DFT results

Ca₂Si₅N₈ [Cc, #9], (110) facet / DFT (r2SCAN) / γ_surf 1.86 J/m²
olivine-type Cd2GeO4 [Pnma] / DFT (r2SCAN) / average volume per atom 13.8 Å^3/atom [measured: volume 13.54 Å³/atom (diffraction)]
Au₃NiSc₄ [P4/mmm, #123], (110) facet, treated as non-magnetic / DFT (r2SCAN) / work function Φ 3.59 eV
Al₅FeMn₄ [C2/m, #12], j: 0.6, double counting: fixed, bands: r2scan, kelvin: 600, wavelength: 5000 / r2SCAN+DMFT at 600 K with J = 0.6 eV and a fixed double counting / energy gap of the paramagnetic phase in the DMFT optical-response calculation 0.0 eV / 5000 nm optical reflectivity within DMFT 86 % / DMFT absorption coefficient at 5000 nm 31.5 per μm / optical spectral weight ratio SW_DMFT/SW_band (0.5 eV cutoff) 50 % / DMFT solar absorptance of a flat metal surface 44 % / visible light transmittance of a 10 nm metal film (DMFT) 31 %
AlCoMg₃₀O₃₂ [P4/mmm, #123] / r2SCAN+U / heat of formation -2.98 eV per atom
Ca₂Ge₃O₈ [C2/m, #12] / hybrid DFT (HSE06) / computed smallest direct gap 5.38 eV
Ho5S7 [C2/m], wavelength: 633, thickness: 10 / PBEsol, from the optical spectrum / Drude plasma frequency 2.26 eV
ordered Mg₀.₂₅Zn₀.₇₅S [P3m1, #156] / hybrid DFT (HSE06) / lattice thermal conductivity along the a axis at room temperature from the Boltzmann transport equation with HSE06 20.82 W m-1 K-1 / κph,b (300 K, HSE06 BTE) 20.82 W m-1 K-1 / lattice part of the thermal conductivity parallel to c at room temperature (Boltzmann transport theory, HSE06 hybrid DFT) 14.27 W m-1 K-1 / HSE06 BTE mean free path Λ50 at 50% thermal conductivity accumulation at room temperature 214.9 nm / orientation-averaged phonon thermal conductivity at room temperature excluding phonon-isotope scattering (BTE with the HSE06 hybrid functional) 19.44 W m-1 K-1 / fraction of the scattering of heat-carrying phonons arising from four-phonon (4ph) processes in an HSE06 Boltzmann transport calculation at room temperature 11.1 %